Computed values

formula; symmetry; system; measured; functional; result
hexagonal magnesium diboride; -; (11-20) in-plane biaxial strain of -2.4%; unstrained MgB2 (P6/mmm): plasma energy = 6.3 eV (in the basal plane, 295 K, ellipsometry and reflectivity); PBEsol; "D(E) averaged from about 0.2 eV below to about 0.2 eV above EF 0.227 states/eV per atom; mean magnitude of the group velocity on the Fermi surface 8.588 10⁵ m/s; directionally averaged bare plasma frequency 7.348 eV; direction-averaged resistivity scaling figure of merit (ρ0λ) 8.524 10⁻¹⁶ Ω m²; strain energy 13.56 meV/atom; mean biaxial stress (tension positive) -10.16 GPa"
ZrNb2C; P63/mmc; -; -; PBE; calculated energy gap 0.00 eV
CsCl-type TiRu; -; -; volume = 14.47 Å³/atom (diffraction); PBEsol; cell volume per atom 14.1 Å^3/atom
B11 ZrAg; P4/nmm; P = 9 GPa; -; PBEsol; "basal-plane resistivity due to electron-phonon scattering at 300 K 12.08 μΩ·cm; 300 K lattice-scattering resistivity along c 13.17 μΩ·cm; total EPC strength λ 0.257; electron mean free path at 300 K 10.36 nm"
rock-salt BaTe; Fm-3m; +1% biaxial strain in the (110) plane; -; PET-OMat-S+D3(BJ) (machine-learned potential); "strain energy 1.470 meV/atom; mean biaxial stress (tension positive) 0.546 GPa"
Ti2InC; P63/mmc; -1% biaxial strain in the (0001) plane; -; r2SCAN; cell volume per atom 14.8 Å^3/atom
ZrPtGe; F-43m; uniaxial strain ε = -2% along [110]; -; PBEsol; B0 164 GPa
CsCl-type AuZn; -; -; volume = 15.58 Å³/atom (diffraction); WC; cell volume per atom 15.5 Å^3/atom
AlWCO; P3m1; -; -; r2SCAN; "density 8.522 g/cc; mean NN distance 1.909 Å; lattice parameter a 3.001 Å; c 5.966 Å; mean distance between the oxygen site and the 4 closest atoms 1.955 Å"
HfTaCN; P3m1; -; -; revPBE; "D(E) averaged from about 0.2 eV below to about 0.2 eV above EF 0.205 states/eV per atom; mean magnitude of the group velocity on the Fermi surface 4.758 10⁵ m/s"
GaIn2P3; P3m1; -; -; PET-OMAD-S (machine-learned potential); ΔHf -0.24 eV/atom
Be2SeS; P-4m2; superlattice, 2/2 stacking; -; HSE06@PBE; calculated energy gap 3.56 eV